Simulation summary

Calculations on C₆H₅Cl₂NaO₄S (space group #14) with r2SCAN+rVV10 yield an electron mass within layers of 3.5 m_e, an electron density of states mass of 7.8 m_e, an effective density of conduction states at 300 K of 5.4e+20 per cm³, a distance to the next conduction band of 0.00 eV, a hole mass of 11 m_e and a hole mass within layers of 7.3 m_e. Calculations on BaCa₂MgPt (space group #123) with DFT (r2SCAN) yield a log moment slope with log volume of 0.26 and a hydrostatic bulk modulus of 32.3 GPa. With DFT (r2SCAN), we obtain for LaPt₄Zn (space group #65) (remark: metallic, and in good metals electrons carry most of the heat) a bulk over shear modulus of 2.98, a longitudinal sound speed of 4.05 km/s, a transverse sound speed of 1.95 km/s, a mean sound speed of 2.19 km/s, a Debye temperature of 248 K and a minimum lattice thermal conductivity of 0.64 W/(m K). With DFT (r2SCAN), we obtain for La₂AgPtO₆ (space group #12) a distance to the next valence band of its spin of 0.01 eV. Calculations on NdCdPO (space group #166) with DFT (r2SCAN) yield a mean Bader charge (Nd) of 2.07 e, a mean Bader charge (Cd) of 0.58 e, a mean Bader charge (P) of -1.23 e and a mean Bader charge (O) of -1.41 e. With DFT (r2SCAN), we obtain for FeCu₂Zn (space group #99) a plasma frequency of 6.69 eV, a rms Fermi velocity of 7.53 ×10⁵ m/s, a resistivity times mean free path of 9.38 ×10⁻¹⁶ Ω m², a lowest plasma frequency of 6.67 eV, a highest plasma frequency of 6.71 eV and a resistivity times mean free path along best axis of 8.88 ×10⁻¹⁶ Ω m². With DFT (r2SCAN), we obtain for Mg₂Ni₂Ge₃ (space group #12) a mean Bader basin volume (Mg) of 6.3 Å³, a mean Bader basin volume (Ni) of 17.1 Å³ and a mean Bader basin volume (Ge) of 20.3 Å³. With DFT (r2SCAN), we obtain for BaCaNb₄O₁₂ (space group #123) an electron density of states mass of 1.6 m_e, an effective density of conduction states at 300 K of 5.2e+19 per cm³, a distance to the next conduction band of 0.00 eV, a hole mass of 2.2 m_e, a hole density of states mass of 8.4 m_e and an effective density of valence states at 300 K of 6.2e+20 per cm³. With DFT (r2SCAN), we obtain for Cu6As4S9 (space group P1) a volume of 19 Å³ per atom. As measured, Cu6As4S9 (P1) has a volume of 18.98 Å³/atom (diffraction). With r2SCAN+rVV10, we obtain for CsLaCdPo₃ (space group #63) a quadrupole coupling size (La) of 19.4 MHz, a highest NQR line (La) of 4.15 MHz, a field gradient Vzz (Cd) of -5.19 ×10²¹ V/m² and a field gradient's asymmetry (Cd) of 0.30. With DFT (r2SCAN), we obtain for Ni3AuSn6 (space group R-3m) a volume of 20 Å³ per atom. With r2SCAN+rVV10 shifted to the HSE06 gap, we obtain for CaAu₂GeSe₄ (space group #23) a refractive index at 589 nm (along a) of 3.15, a refractive index at 589 nm (along b) of 2.84 and a refractive index at 589 nm (along c) of 3.07.